{"compound": "TiMoN2", "space_group": "#9", "method": "r2SCAN", "mean atomic volume [Å³ per atom]": 9.9}
{"compound": "HfV3N4", "space_group": "P4/mmm", "method": "SevenNet-l3i5 (machine-learned potential)", "mean atomic volume [Å³ per atom]": 9.6}
{"compound": "InB5P6", "space_group": "#189", "method": "GFN1-xTB (tight binding)", "mean atomic volume [Å³ per atom]": 17.3}
{"compound": "Tl4V2O7 (thallium pyrovanadate)", "space_group": "#164", "method": "PBE", "mean atomic volume [Å³ per atom]": 19.5, "experiment": "volume = 18.17 Å³/atom (293 K, diffraction)"}
{"compound": "ordered Ga0.6Al0.4Sb", "space_group": "#160", "method": "PBEsol", "mean atomic volume [Å³ per atom]": 28.8}
{"compound": "alpha-Sn", "space_group": "Fd-3m", "method": "LDA", "mean atomic volume [Å³ per atom]": 33.8, "experiment": "volume = 34.19 Å³/atom (diffraction)"}
{"compound": "zincblende gallium(III) antimonide", "space_group": "#216", "system": "biaxial ε_∥ = +1%, (001) plane", "method": "PBEsol", "mean atomic volume [Å³ per atom]": 28.8}
{"compound": "GeGaSbSe4", "space_group": "#119", "method": "PET-OMAD-S (machine-learned potential)", "mean atomic volume [Å³ per atom]": 23.7}
{"compound": "RbCu4S3", "space_group": "P4/mmm", "method": "PBE+D3", "mean atomic volume [Å³ per atom]": 17.9}
{"compound": "GeSi8C", "space_group": "#44", "method": "GFN1-xTB (tight binding)", "mean atomic volume [Å³ per atom]": 19.6}
{"compound": "Hf2ZrRuN4", "space_group": "Pmmm", "method": "PBE", "mean atomic volume [Å³ per atom]": 11.4}
{"compound": "V (vanadium metal)", "space_group": "#229", "system": "P = 2.5 GPa", "method": "PBE", "mean atomic volume [Å³ per atom]": 13.3, "experiment": "V (Im-3m) at ambient pressure: volume = 13.83 Å³/atom (diffraction)"}